{"compound": "NiAgPd2Au2", "space_group": "P3m1", "method": "DFT-PBEsol", "N(E) within ~0.2 eV of EF [states/eV per atom]": 1.012, "maximum local spin moment [Bohr magnetons]": 0.373}
{"compound": "WTiS2Se2", "space_group": "P-6m2", "system": "-1.2% biaxial strain in the (0001) plane", "method": "r2SCAN+rVV10", "remark": "doubtful: the average over energy may be far from the value at the Fermi level itself, and can even change the other way", "N(E) within ~0.2 eV of EF [states/eV per atom]": 0.376}
{"compound": "Sc3Cu2Hg", "space_group": "P4/mmm", "method": "DFT (LDA)", "theoretical E_gap [eV]": 0.00}
{"compound": "ZrSi5N8", "space_group": "F-43m", "method": "GFN1-xTB (tight binding)", "atomic volume [Å³ per atom]": 9.6}
{"compound": "Hf3Pd5", "space_group": "P4/mmm", "method": "BEEF-vdW", "lowest zone-centre optic mode frequency (negative when imaginary) [cm^-1]": 51.48}
{"compound": "Pt2CoRu5Al8", "space_group": "I4/mmm", "system": "(100) in-plane biaxial strain of -1%", "method": "DFT (r2SCAN)", "lattice parameter c [angstrom]": 23.41, "density [g/cm^3]": 9.290, "mean nearest-neighbour distance [angstrom]": 2.526, "minimum first-shell coordination distance d_min of Al [angstrom]": 2.492, "d_max from Al to its first coordination shell [angstrom]": 3.200, "lattice strain perpendicular to the (100) planes [%]": 0.666}
{"compound": "GeO2", "space_group": "C2/m", "method": "DFT-PBEsol", "atomic volume [Å³ per atom]": 21.5, "observed": "GeO2 (P42/mnm): volume 9.23 Å³/atom (diffraction)"}
{"compound": "MoNi5", "space_group": "P-62m", "method": "LAK", "N(E) within ~0.2 eV of EF [states/eV per atom]": 1.109}